Calculated properties

We ran DFT (PBE) on LaNdBi2 (R-3m) (-3% biaxial strain in the (0001) plane) and found that its net moment is 0.8 μB/atom.
When Mn6AgAlC2 (P4/mmm) is calculated with DFT (PBEsol), the net moment is 1.1 μB/atom.
We ran revTPSS on Co (Fm-3m) and found that its net moment is 1.7 μB/atom. In experiments on Co (Fm-3m), the saturation moment per atom is 1.751 μB (β).
When Mn3FeP4 (Pm) (+1.5% biaxial strain in the (010) plane) is calculated with DFT (PBE), the net moment is 0.5 μB/atom.
We ran r2SCAN meta-GGA on SrV2Nb2O9 (Aea2) and found that its net moment is 0.0 μB/atom.
When FeCoGa2 (Pmc21) is calculated with r2SCAN meta-GGA, the net moment is 0.9 μB/atom.
When Co2PtNi (Cmmm) is calculated with revTPSS, the net moment is 1.1 μB/atom.
We ran DFT (PBEsol) on Fe5Co4Ni (P4/mmm) (on the lattice of Fe5Co4Pt) and found that its net moment is 2.1 μB/atom. Measurements on unstrained Fe5Co4Ni (alloy, Im-3m) find a saturation moment per atom of 2.126 μB (300 K, VSM saturation at room temperature).
We ran DFT (PBE) on MnFe (Pm-3m) and found that its net moment is 1.6 μB/atom.
When NbTi3O8 (C2/m) (+2.4% uniaxial strain along [100]) is calculated with DFT (PBE), the net moment is 0.0 μB/atom.
We ran AM05 on Sb2V2P3Cl3 (Pmm2) (at 1.5 GPa) and found that its net moment is 0.4 μB/atom.
We ran PBEsol+U on lithium iron(II) chloride (Cmmm) and found that its net moment is 0.6 μB/atom.
When a two-dimensional (2D) nanosheet of nickel oxide (+0.75% biaxial strain in its plane) is calculated with r2SCAN meta-GGA, the net moment is 0.7 μB/atom.
When rhodochrosite (MnCO3) (R-3c) (-1.5% biaxial strain in the (10-10) plane) is calculated with LDA+U, the net moment is 0.0 μB/atom.
When CrFeZnIn (P4mm) is calculated with PBE+rVV10L, the net moment is 1.3 μB/atom.
We ran HSE03 on RuPBr (P-6m2) (at 1.5 GPa) and found that its net moment is 0.6 μB/atom.
We ran revPBE on CrFe2CoNi8 (P4/mmm) and found that its net moment is 1.0 μB/atom.
When Ca2CoWS6 (Fm-3m) (at 8 GPa) is calculated with DFT (PBE), the net moment is 0.1 μB/atom.
When Nb2WMoO8 (C2/m) (+1.6% biaxial strain in the (100) plane) is calculated with RPBE, the net moment is 0.1 μB/atom.
When CrFePtPd (Pmm2) is calculated with vdW-DF-cx, the net moment is 0.0 μB/atom.
We ran r2SCAN meta-GGA on RuCoSn2 (P6/mmm) and found that its net moment is 0.5 μB/atom.
We ran PBE+U on europium monoxide (Fm-3m) (+0.5% uniaxial strain along [111]) and found that its net moment is 3.5 μB/atom. Experimentally, unstrained EuO (rock-salt, Fm-3m) has a saturation moment per atom of 3.4 μB.
We ran revPBE on Pd3Ni4 (R3m) (spins ferromagnetic) and found that its net moment is 0.5 μB/atom.
We ran r2SCAN+rVV10 on MnFePt6 (P4/mmm) (+1.5% uniaxial strain along [110]) and found that its net moment is 1.2 μB/atom.